Computed values

At the HSE06@PBE level, CaFI (space group P63/mmc) shows a calculated smallest direct gap of 4.803 eV. In experiments on bulk AgAlTe2 (I-42d), the band gap is 2.27 eV (300 K, room-temperature measurement quoted from Tell et al.). At the PBEsol+D3(BJ) level, chalcopyrite AgAlTe2(110) surface (6.6 Å film) shows a calculated smallest direct gap of 0.581 eV. According to HSEsol, an isolated sheet of In3GaSe3S (space group Cm) (1 layer) has a calculated smallest direct gap of 2.590 eV. At the HSE06@PBE level, orthorhombic BaCl2 shows a calculated smallest direct gap of 6.444 eV. According to HSE06@PBE, AgTlTe(010) surface (space group Pnma) (4.9 Å film) has a calculated smallest direct gap of 1.104 eV. At the HSE06@PBE level, the (100) surface of GeSi2 (space group Imm2) (7.8 Å film, hydrogen-capped) shows a calculated smallest direct gap of 1.886 eV. According to HSE06@PBE, Cd3Se2S(010) surface (space group Cmc21) (3.7 Å film) has a calculated smallest direct gap of 2.661 eV. According to PBE+D3, an isolated sheet of SnSSe (space group Cm) (2 layers) has a calculated smallest direct gap of 0.913 eV. Measurements on bulk Bi2Te3 (R-3m) find a smallest direct gap of 0.18 eV. According to HSEsol, an isolated sheet of Bi2Te3 (space group R-3m) (2 layers) has a calculated smallest direct gap of 0.896 eV. Experiment gives bulk Ca2SnO4 (Pbam) a band gap of 5.05 eV. According to PW91, Ca2SnO4(010) surface (space group Pbam) (14.5 Å film) has a calculated smallest direct gap of 2.842 eV. At the PBE0@PBE level, SnGeSSe(11-20) surface (space group R3m) (8.0 Å film) shows a calculated smallest direct gap of 2.263 eV. At the PBE0@PBE level, Al2GeSiO7(010) surface (space group Cm) (3.9 Å film) (remark: doubtful: the cell's symmetry or starting geometry may have kept it from a lower structure) shows a calculated smallest direct gap of 3.766 eV. According to r²SCAN+rVV10, an isolated sheet of BiSbS3 (space group R3m) (1 layer) has a calculated smallest direct gap of 1.419 eV. According to LDA, Hg5SSe4(11-20) surface (space group R3m) (6.5 Å film) has a calculated smallest direct gap of 0.657 eV. According to HSE06@PBE, Na2Te(110) surface (space group Fm-3m) (15.5 Å film) has a calculated smallest direct gap of 2.782 eV. According to HSE06@PBE, an isolated sheet of ZrSSe (space group P3m1) (1 layer) has a calculated smallest direct gap of 2.373 eV. At the HSE06@PBE level, Ga4TeSeS2 (space group Cm) shows a calculated smallest direct gap of 1.699 eV. At the rev-vdW-DF2 level, an isolated sheet of orthorhombic TlF (space group Pbcm) (3 layers) shows a calculated smallest direct gap of 3.128 eV. According to HSE, BeZn2SSe2(11-20) surface (space group P3m1) (3.8 Å film) has a calculated smallest direct gap of 4.181 eV. At the HSE06@PBE level, an isolated sheet of WMoS3Se (space group Cm) (2 layers) shows a calculated smallest direct gap of 1.840 eV. When bulk Si (Fd-3m) is measured, the smallest direct gap is 3.45 eV (low temperature). According to HSE, diamond cubic Si(111) surface (space group Fd-3m) (15.8 Å film, hydrogen-capped) has a calculated smallest direct gap of 2.367 eV. According to LDA, ilmenite MgSnO3(11-20) surface (10.5 Å film) has a calculated smallest direct gap of 1.398 eV. At the HSE06@PBE level, ZnGa2S4 (space group I-42m) shows a calculated smallest direct gap of 3.066 eV. At the HSE06@PBE level, NaLaOSe(11-20) surface (space group R3m) (12.0 Å film) shows a calculated smallest direct gap of 2.618 eV. In the lab, bulk Ge2SSe (alloy, Pnma) shows a smallest direct gap of 1.38 eV (polarised absorption and photoreflectance). According to HSE06@PBE, a sheet of Ge2SSe (space group Pmc21) (1 layer) has a calculated smallest direct gap of 1.802 eV. In the lab, GaN (P63mc) shows a band gap of 3.44 eV (direct). At the PBE+D3(BJ) level, GaN (space group R-3m) shows a calculated smallest direct gap of 1.261 eV. According to MS2, hexagonal WSi2 (remark: doubtful: the gap is so narrow that the bands may be crossed or inverted) has a calculated smallest direct gap of 0.713 eV. In experiments on bulk PbF2 (cubic, Fm-3m), the band gap is 5.0 eV. According to HSE06@PBE, PbF2(111) surface (space group Fm-3m) (17.0 Å film) has a calculated smallest direct gap of 5.651 eV. In experiments on bulk CdS (sphalerite, F-43m), the band gap is 2.42 eV (298 K). At the HSEsol level, cubic CdS(110) surface (space group F-43m) (4.1 Å film) shows a calculated smallest direct gap of 3.042 eV. In the lab, bulk NaCl (Fm-3m) shows a band gap of 9.0 eV. At the GGA-PBE level, B1 NaCl(110) surface (12.1 Å film) shows a calculated smallest direct gap of 4.311 eV. As measured, GaP (F-43m) has a smallest direct gap of 2.78 eV (298 K, at zone centre). At the HSE06@PBE level, zinc-blende GaP (space group F-43m) shows a calculated smallest direct gap of 2.790 eV. According to HSE06@PBE, InGaAlAs3(10-10) surface (space group P63mc) (3.5 Å film) has a calculated smallest direct gap of 2.302 eV.